DFT results

Q: What does r2SCAN give for SnRu2O2Cl4 (space group #12)?
A: The volume is 19.1 Å³/atom.

Task: estimate the a fit to the RPA's screening (on r2SCAN's bands) result for Mg4TeSe2S (space group #121).
Answer: range-separation parameter μ 1.14 Å⁻¹

Task: estimate the r2SCAN+rVV10 result for PdBrCl (space group #12).
Answer: total magnetic moment per atom 0.00 Bohr magnetons per atom

Q: What does r2SCAN give for Pb2TiSiO6 (space group #31)?
A: The ρ_calc is 5.90 g/cm3, the energy above the lowest-energy combination of other phases is 78 meV/atom and the E_coh per atom is 5.58 eV atom⁻¹.

Q: What does PBE give for K3Bi4As3 (space group #147)?
A: The ΔEf is -0.26 eV atom⁻¹.

Q: What does PBE give for thorium monotelluride (ThTe) (space group #187)?
A: The volume is 31.6 Å³/atom.
When ThTe (Pm-3m) is measured, the volume is 28.27 Å³/atom (diffraction).

Task: estimate the r2SCAN+U result for Na2LiNi3O6 (space group #2).
Answer: total magnetic moment per atom 0.00 Bohr magnetons per atom

Q: What does r2SCAN give for Ta2FeSi2 (space group Immm)?
A: The ρ_calc is 11.19 g/cm3, the energy above the lowest-energy combination of other phases is 14 meV/atom, the E_coh per atom is 6.52 eV atom⁻¹ and the DOS at EF is 0.46 per eV per atom.

Task: estimate the HSE06 result for BiAsO3 (space group #2).
Answer: calculated Eg^dir 3.23 eV

Task: estimate the r2SCAN+rVV10 result for CsCaBi (space group #194).
Answer: ρ_calc 4.55 g/cm3 and E_coh per atom 2.54 eV atom⁻¹

Task: estimate the r2SCAN result for Li3ScF6 (space group #5).
Answer: ρ_calc 2.68 g/cm3, energy above the lowest-energy combination of other phases 61 meV/atom and E_coh per atom 4.95 eV atom⁻¹

Q: What does r2SCAN+D4 give for PSOF7 (space group #2) (non-spin-polarized)?
A: The ΔEf is -2.32 eV atom⁻¹.

Q: What does G0W0@r2SCAN, before the exciton give for ilmenite-type sodium metaniobate (space group #148)?
A: The calculated Eg (G0W0, no excitonic correction) is 6.28 eV.

Task: estimate the the Hubbard-I limit (on PBEsol, with multiplets scaled as the lanthanides' are) result for UB3C3 (space group #223).
Answer: f-ion valence in the Hubbard-I approximation 3 and energy to transfer an electron from the valence band to the f shell (Hubbard-I) 3.8 eV

Q: What does r2SCAN+rVV10 give for RuOClF2 (space group #136)?
A: The calculated Eg^dir is 0.94 eV.

Task: estimate the r2SCAN+rVV10 result for Rb2TaOF5 (space group #79).
Answer: ρ_calc 4.64 g/cm3, energy above the lowest-energy combination of other phases 51 meV/atom and E_coh per atom 5.24 eV atom⁻¹

Task: estimate the r2SCAN result for LiGd2N2 (space group #129).
Answer: bulk modulus K 79 GPa

Q: What does r2SCAN give for ZrNbN3 (space group #148)?
A: The volume is 12.2 Å³/atom.

Q: What does HSE06 give for AgGaTe2 (space group I-42d)?
A: The volume is 30.9 Å³/atom.
In experiments on it, the volume is 29.51 Å³/atom (diffraction).

Task: estimate the HSE06 result for KPbSb (space group #186).
Answer: ΔEf -0.36 eV atom⁻¹

Q: What does r2SCAN give for ZnGeTeO6 (space group #149)?
A: The ρ_calc is 6.19 g/cm3 and the E_coh per atom is 4.17 eV atom⁻¹.

Task: estimate the r2SCAN result for K2ZnSn (space group #63).
Answer: total magnetic moment per atom 0.00 Bohr magnetons per atom

Q: What does PBE give for Tb2TiB6 (space group #191) (remark: 4f moments left out)?
A: The total magnetic moment per atom is 0.00 Bohr magnetons per atom.

Q: What does r2SCAN give for CuCr2Se3Cl (space group P41)?
A: The ΔEf is -0.84 eV atom⁻¹.

Q: What does r2SCAN give for VRe5B3 (space group #42)?
A: The bulk modulus K is 380 GPa.

Q: What does r2SCAN give for Mn2SiO4 (space group Pmn21)?
A: The maximum local magnetic moment is 4.00 Bohr magnetons, the volume magnetization μ0M is 0.00 T and the energy by which FM order is favored over the best competing order is -73.3 meV per magnetic atom.
As measured, Mn2SiO4 (tephroite, Pnma) has an ordered moment of 2.56 μB (single crystal, for Mn, 20 K, M1 site, antiferromagnetic component, in applied magnetic field, polarized neutron diffraction).

Task: estimate the HSE06 result for TlCuS (space group Pnma).
Answer: calculated Eg^dir 1.52 eV and calculated band gap with SOC 1.20 eV

Task: estimate the r2SCAN+U result for nickel(III) oxide hydroxide (NiO(OH)) (space group #8).
Answer: ρ_calc 4.64 g/cm3 and energy above the lowest-energy combination of other phases 40 meV/atom
In the lab, NiO(OH) (β) shows a density of 4.62 g/cm³ (powder, X-ray diffraction).

Q: What does r2SCAN give for caesium cadmium triiodide (CsCdI3) (space group #221)?
A: The total magnetic moment per atom is 0.00 Bohr magnetons per atom.

Task: estimate the r2SCAN result for Ca4FeSe5 (space group #166).
Answer: ΔEf -1.86 eV atom⁻¹

Q: What does r2SCAN give for Nb2VC2 (space group R-3m)?
A: The total magnetic moment per atom is 0.00 Bohr magnetons per atom.

Q: What does HSEsol give for cubic potassium hexachlorohafnate(IV)?
A: The calculated Eg^dir is 5.33 eV, the ρ_calc is 3.15 g/cm3 and the energy above the lowest-energy combination of other phases is 15 meV/atom.